Calculated properties

Calculations on Hg3Cd2ZnTe6 (No. 156) with DFT-PBEsol (remark: doubtful) yield a κL perpendicular to c at 300 K of 1.700 W m⁻¹ K⁻¹.

With DFT (r2SCAN), we obtain for PbO (lead(II) oxide) (No. 87) (remark: doubtful: two programs disagree under PBEsol) a κL perpendicular to c at 300 K of 0.594 W m⁻¹ K⁻¹. Measurements on PbO (phase not stated) find a thermal conductivity of 2.77 W/(m K) (ceramic, 310.9 K, bulk density 7.98 g/cm3).

With DFT (r2SCAN), we obtain for HgCdSe2 (No. 156) (3 + 3 superlattice) a κL perpendicular to c at 300 K of 0.985 W m⁻¹ K⁻¹.

With DFT (r2SCAN), we obtain for Ca2CdP2 (P3m1) (remark: doubtful: two programs disagree under PBEsol) a κL perpendicular to c at 300 K of 2.234 W m⁻¹ K⁻¹.

With DFT (r2SCAN), we obtain for rhombohedral lanthanum aluminate (No. 167) (+0.8% biaxial strain in the (10-10) plane) (remark: doubtful: a label or description may not fit the structure that was computed) a κL perpendicular to c at 300 K of 9.979 W m⁻¹ K⁻¹ and a κL along the c axis at 300 K of 9.759 W m⁻¹ K⁻¹. Experiment gives unstrained LaAlO3 (R-3c) a thermal conductivity of 11.5 W/(m K) (295 K, dc heated bar) and a thermal conductivity of 0.32 W/(cm K) (single crystal, substrate at superconducting YBCO bolometer operating temperature).

With DFT-PBEsol, we obtain for Ga2In5P3Sb4 (No. 160) (remark: doubtful; metallic, and in good metals electrons carry most of the heat; the lattice part leaves out scattering by electrons, so may be too high) a κL perpendicular to c at 300 K of 4.265 W m⁻¹ K⁻¹.

Calculations on α-germanium telluride (No. 160) (-2.4% biaxial strain in the (10-10) plane) with DFT-PBEsol (remark: doubtful: a label or description may not fit the structure that was computed) yield a κL perpendicular to c at 300 K of 4.477 W m⁻¹ K⁻¹ and a κL along the c axis at 300 K of 5.222 W m⁻¹ K⁻¹. In experiments on unstrained GeTe (R3m), the thermal conductivity is 1.75 W/(m K) (polycrystal, 295 K, less the electrons' part, laser flash) and the thermal conductivity is 7 W/(m K) (300 K).

Calculations on ZnBeS2 (No. 115) with DFT (r2SCAN) yield a κL perpendicular to c at 300 K of 30.55 W m⁻¹ K⁻¹ and a κL along the c axis at 300 K of 21.02 W m⁻¹ K⁻¹.

Calculations on Al2In2PSb3 (No. 156) with DFT-PBEsol (remark: doubtful: two programs disagree under PBEsol) yield a κL perpendicular to c at 300 K of 6.531 W m⁻¹ K⁻¹ and a κL along the c axis at 300 K of 3.198 W m⁻¹ K⁻¹.